First-principles data

| formula | symmetry | system | theory | remark | result | measured |
|---|---|---|---|---|---|---|
| KSi₂P₃ | C2/c | using the r²SCAN-relaxed structure | B3LYP | - | theoretical bandgap 2.24 eV | - |
| alpha-Al₂O₃ | R3̄c | using the r²SCAN-relaxed structure | LC-ωPBE | - | theoretical smallest valence-to-conduction band separation at the same k-point 13.92 eV | band gap = 9.6 eV (XPS valence edge plus core-level electron energy loss onset) |
| rock-salt VN | Fm3̄m | - | revPBE | - | a 4.143 angstrom | a = 4.139 Å (powder) |
| calcite-type FeBO₃ | R3̄c | - | r2SCAN+rVV10 | - | volume per atom 8.9 Å3/atom | volume = 8.95 Å³/atom (diffraction) |
| tetragonal Mo₅Si₃ | I4/mcm | - | r2SCAN+rVV10 | - | formation energy from the elements -0.41 eV atom⁻¹ | formation enthalpy = -309.6 kJ/mol, or -0.4011 eV/atom (298 K, Knudsen effusion) |
| baddeleyite-type HfO₂ | - | - | HSE06, corrected for spin-orbit coupling | - | theoretical bandgap 5.72 eV | band gap = 6.0 eV (monoclinic, approximate) |
| TlHgCl3 | Pnma | - | AM05 | it relaxed far from the starting structure | volume per atom 32.5 Å3/atom | - |
| CsBiGeS4 | P21/c | on the r2SCAN+rVV10 structure | HSE06 | - | theoretical bandgap 2.58 eV | CsBiGeS4 (monoclinic): band gap = 2.28 eV |
| rhombohedral B₄C | - | - | HSE06 | - | volume per atom 7.3 Å3/atom | - |
| CePt2 | Fd-3m | - | BEEF-vdW | - | net magnetic moment μ 0.34 μB/atom | - |
| cubanite (CuFe₂S₃) | Pnma | - | LAK | - | shear modulus of a randomly oriented polycrystal 25.2 GPa; effective isotropic Young modulus Y 67.1 GPa; aggregate Poisson's ratio 0.331; elastic stiffness c11 112 GPa; elastic stiffness c12 41.9 GPa; elastic stiffness c13 47.9 GPa | - |
| Na₂Te (sodium telluride) | Fm3̄m | - | vdW-DF-cx | - | formation energy from the elements -0.92 eV atom⁻¹ | formation enthalpy = -82 kcal/mol, or -1.19 eV/atom (CaF2 type, 298 K) |
| CdCl2-type CoCl₂ | - | geometry from r2SCAN+U with rVV10 dispersion | HSE06 | on the structure from r²SCAN+U+rVV10 | ion-clamped dielectric constant 3.41 | - |
| rock-salt TmTe | Fm3̄m | 4f electrons treated as valence | HSE06 | - | theoretical bandgap 0.81 eV | band gap = 0.3 eV (rocksalt) |
| MoBr3 | Pmmn | - | HSE06+D3 | - | volume per atom 27.8 Å3/atom | volume = 28.53 Å³/atom (diffraction) |
| chalcopyrite CdSnP₂ | I4̄2d | - | revPBE+D3 | - | volume per atom 24.8 Å3/atom | - |
| Bi2O2Se | I4/mmm | - | PBEsol | - | formation energy from the elements -1.02 eV atom⁻¹ | formation enthalpy = -437.7 kJ/mol (298 K, temperature dependence of measured decomposition pressure) |
| NbFeSb (niobium iron antimonide) | F4̄3m | - | revPBE | - | shear modulus of a randomly oriented polycrystal 78.2 GPa; effective isotropic Young modulus Y 202 GPa; aggregate Poisson's ratio 0.290; elastic stiffness c11 300 GPa; elastic stiffness c12 89.5 GPa; elastic stiffness c13 89.5 GPa | - |
| marcasite FeTe₂ | - | - | r²SCAN | - | volume per atom 25.2 Å3/atom | volume = 21.44 Å³/atom (diffraction) |
| zircon-type TbVO₄ | - | - | r2SCAN0 | - | a 7.118 angstrom; unit-cell parameter c 6.262 angstrom | a = 7.179, c = 6.324 Å (zircon) |
| rhombohedral Sb | R3̄m | - | optB86b-vdW | - | longitudinal sound velocity 3.42 km/s; vT 2.05 km/s; Debye temperature (ΘD) 204 K | longitudinal speed of sound = 3140 m/s (rhombohedral, 293 K), transverse speed of sound = 1800 m/s (α-As type), Debye temperature = 200 K (calorimetric, heat capacity Debye fit) |
| γ′-Ni₃Al | Pm3̄m | - | optB86b-vdW | - | a 3.542 angstrom | a = 3.561 Å (L1_2) |
| monoclinic LaVO₄ | - | - | PBE | the highest of several in any direction | longitudinal-optical (LO) phonon frequency at the Brillouin zone center 905 cm^-1 | - |
| tetragonal Cd₃P₂ | - | - | SCAN | - | volume per atom 23.6 Å3/atom | Cd3P2 (Pn-3m): volume = 22.25 Å³/atom (diffraction) |
| orthorhombic ZnGeN2 | Pna21 | on the r2SCAN structure | G0W0@r2SCAN, plus r2SCAN's shift by spin-orbit coupling | - | theoretical bandgap 3.45 eV | band gap = 3.4 eV (vapor-liquid-solid grown, photoluminescence) |
| cubic LuH₂ | - | - | r²SCAN | - | cohesive energy (Ec) 3.76 eV atom⁻¹ | - |
| SrMgSnSe₄ (strontium magnesium tin selenide) | Fdd2 | based on the r²SCAN-rVV10 crystal structure | HSE06 | - | theoretical smallest valence-to-conduction band separation at the same k-point 2.85 eV | - |
| chalcopyrite CuInTe₂ | - | - | MS2 | - | a 6.191 angstrom; unit-cell parameter c 12.346 angstrom | a = 6.161 Å (chalcopyrite) |
| La₂O₂(SO₄) | C2/c | - | MS2 | - | a 14.373 angstrom; cell length b 4.265 angstrom; unit-cell parameter c 8.356 angstrom; crystallographic angle β 107.01 ° | a = 14.362, b = 4.288, c = 8.391 Å (single crystal, single-crystal diffraction, on the paper's own axes) |
| wakefieldite (YVO₄) | - | - | PBE+D3 | of the electrons alone, at long wavelengths | index of refraction 2.06; n_max − n_min 0.204 | refractive index = 2.1 (tetragonal, single crystal, average index), size of the birefringence = 0.2225 (single crystal, at 633 nm, 298 K) |
| tetragonal Mn₂B | I4/mcm | - | r2SCANh | - | a 5.155 angstrom; unit-cell parameter c 4.296 angstrom | a = 5.149, c = 4.209 Å (tetragonal) |
| EuCdGeS₄ | Ama2 | - | B3LYP | in its own antiferromagnetic order | net magnetic moment μ 0.00 μB/atom | - |